{"compound": "tetragonal HfN2Zr", "space_group": "P4/mmm", "method": "PBE", "atomic volume [Å3/atom]": 11.9}
{"compound": "monoclinic AlCl3", "space_group": "C2/m", "system": "2D sheet, 5-layer slab", "method": "PBE0@PBE", "calculated bandgap [eV]": 7.40}
{"compound": "PdHfO3", "space_group": "R-3", "system": "(11-20) surface, 11.0 Å film", "method": "PBEsol", "remark": "doubtful: the cells may differ in a second way, such as a distortion that only some of them made, so their differences needn't come from the stated change", "calculated direct band gap [eV]": 0.476}
{"compound": "trigonal MgO2Zn", "space_group": "P3m1", "system": "neutral Zn-site vacancy, 36-atom supercell at +1.5% (0001) epitaxial strain", "method": "LDA", "mean outward NN displacement Δr around the defect [Å]": 0.277, "maximum host-atom displacement [Å]": 0.569}
{"compound": "InAl2N2P", "space_group": "P3m1", "system": "neutral P vacancy, 24-atom cell", "method": "r²SCAN", "near-Fermi-level density of states (DOS, window half-width ≈ 0.4 eV) [states/eV per atom]": 0.118}
{"compound": "Cu", "system": "(001) film, about 14 Å thick", "method": "WC", "remark": "doubtful", "near-Fermi-level density of states (DOS, window half-width ≈ 0.2 eV) [states/eV per atom]": 0.315}
{"compound": "monoclinic MoSe2Te2W", "space_group": "Pm", "system": "Se-site Sb (site 3 of 4), doped with 25% antimony", "method": "LDA", "near-Fermi-level density of states (DOS, window half-width ≈ 0.4 eV) [states/eV per atom]": 0.368}
{"compound": "Ga2AlSb3", "space_group": "P3m1", "system": "(11-20) surface, 8.6 Å film", "method": "HSE06@PBE", "electron affinity [eV]": 3.80}
{"compound": "β-N4Si3 (0001) surface", "space_group": "P6_3/m", "system": "slab thickness = 5.8 Å", "method": "PBEsol", "ionisation energy [eV]": 6.22}
{"compound": "Nb2O5", "space_group": "Pmmn", "system": "(010) surface, 12.9 Å film", "method": "PBE", "remark": "doubtful: it includes the strain energy of another functional's geometry", "surface energy per unit area [J/m^2]": 0.50}
{"compound": "Heusler MnNi2Sb", "space_group": "Fm-3m", "system": "(110) surface, 6.3 Å film", "method": "r²SCAN", "net spin moment [Bohr magnetons per atom]": 1.17}
{"compound": "tetragonal BrO2PbSb (100) surface", "space_group": "I4mm", "system": "slab thickness = 5.9 Å", "method": "PBE", "average nearest-neighbour interatomic distance [Å]": 2.368, "z_max − z_min of the slab's atomic positions [Å]": 4.227, "minimum interatomic distance [Å]": 2.004}
{"compound": "tetragonal GaInSb3Sc", "space_group": "I4mm", "system": "In-site Zr, site fraction 1/5", "method": "r²SCAN", "a-axis length [Å]": 4.058, "unit cell dimension c [Å]": 20.07, "⟨d⟩ from the doped site to its 5 NNs [Å]": 2.864, "change in cell volume per atom [%]": 1.572}
{"compound": "cubic Co4NbTa", "space_group": "F-43m", "system": "Co-site Ni, site fraction 1/16", "method": "PBEsol", "substitution energy E_sub [eV]": -0.01}
{"compound": "Te", "space_group": "P3121", "system": "(0001) surface, 6.0 Å film", "method": "r²SCAN", "surface energy per unit area [J/m^2]": 0.29}
{"compound": "rock-salt PbSe", "space_group": "Fm-3m", "method": "r²SCAN", "atomic volume [Å3/atom]": 29.3, "measured": "volume 28.67 Å³/atom (298 K, diffraction)"}
{"compound": "Ru2CuAl6", "space_group": "C2/m", "system": "(100) surface, 4.2 Å film", "method": "r²SCAN", "average nearest-neighbour interatomic distance [Å]": 2.560, "z_max − z_min of the slab's atomic positions [Å]": 2.715, "minimum interatomic distance [Å]": 2.550}
{"compound": "hexagonal SiWZr", "space_group": "P-62m", "method": "PBE", "formation enthalpy [eV per atom]": -0.54}
{"compound": "orthorhombic GePdPtSi (010) surface", "space_group": "Pmc2_1", "system": "slab thickness = 12.2 Å", "method": "vdW-DF-C09", "near-Fermi-level density of states (DOS, window half-width ≈ 0.2 eV) [states/eV per atom]": 0.383}
{"compound": "MnNiCl4", "system": "sheet", "method": "PBEsol", "largest single-site spin moment (m_max) [μB]": 4.293}
{"compound": "corundum (Al2O3)", "system": "Al-site Zr, site fraction 1/16", "method": "SCAN", "M_tot per cell [μB]": 1, "largest single-site spin moment (m_max) [μB]": 0.719}
{"compound": "AgLi", "system": "thin film exposing the (001) face, ca. 9 Å thick, outermost silver exchanged for cadmium", "method": "PBE", "calculated bandgap [eV]": 0.00}
{"compound": "hexagonal NRe2 (10-10) surface", "space_group": "P6_3/mmc", "system": "slab thickness = 5.0 Å", "method": "PBE", "surface energy per unit area [J/m^2]": 1.65}
{"compound": "Ga2Al3", "space_group": "Immm", "system": "neutral Al-on-Ga antisite, 35-atom cell", "method": "PBEsol", "mean outward NN displacement Δr around the defect [Å]": -0.011, "maximum host-atom displacement [Å]": 0.021}